formula & space group & case & functional & remark & result & experiment \\
\hline
Sn$_2$RuTaO$_6$ & Fm$\bar{3}$m & - & r2SCAN & doubtful: it includes the strain energy of another functional's geometry & ΔH$_f$ -1.68 eV per atom & - \\
HgZnS$_2$ & P6$_3$mc & +2.25% uniaxial strain along [1-100], other dimensions held & r2SCAN & - & average nearest-neighbor distance ⟨d$_{NN}$⟩ 2.402 Å; minimum distance from S to its nearest neighbors 2.324 Å; distance from sulfur to the furthest atom in its first coordination sphere 2.556 Å & - \\
InSb & - & - & PBEsol0 & doubtful: the run may have ended in a false, metastable or unconverged electronic or spin state & computed bandgap 0.00 eV & band gap 0.16 eV \\
Pb$_5$C$_3$Ge$_2$ & Imm2 & - & PET-OMat-S (machine-learned potential) & without LO-TO splitting & highest-frequency Γ mode without LO–TO splitting 460 1/cm & - \\
Zr4TiC2N3 & I4/mmm & - & SevenNet-0 (machine-learned potential) & - & wavenumber of the lowest-lying optical phonon at the Brillouin zone centre (negative if imaginary) 93.94 1/cm & - \\
NiAl$_7$ & I4/mmm & - & LDA & - & wavenumber of the lowest-lying optical phonon at the Brillouin zone centre (negative if imaginary) 82.20 1/cm & - \\
MgCdS$_2$ & R3m & - & PBE & - & wavenumber of the lowest-lying optical phonon at the Brillouin zone centre (negative if imaginary) 36.95 1/cm; ⟨ε$_∞$⟩ 4.960; orientationally averaged refractive index in the long-wavelength limit 2.227 & - \\
Nb2Mo3Co3 & Amm2 & - & PBE & - & lattice constant a 4.386 Å; b-axis length 5.205 Å; cell length c 10.16 Å; density 9.310 g/cm3; average nearest-neighbor distance ⟨d$_{NN}$⟩ 2.582 Å & - \\
Bi2CrO6 & I-42m & - & PBE & doubtful & hole conductivity effective mass (directional harmonic mean) 2.705 m₀ & - \\
VHfS$_2$Se$_2$ & - & two-dimensional crystal, +1% uniaxial strain along a shortest lattice vector & PBE & doubtful & E$_{vac}$ − E$_F$ 5.50 eV & - \\
YLuSi$_2$O$_7$ & C2 & -0.75% biaxial strain in the (001) plane & PBE & - & conduction-band effective mass 0.49 m₀ & - \\
K2NiF4-type La$_2$NiO$_4$ & - & at 2 GPa & LDA+U & - & net magnetization 0.13 μB/atom & - \\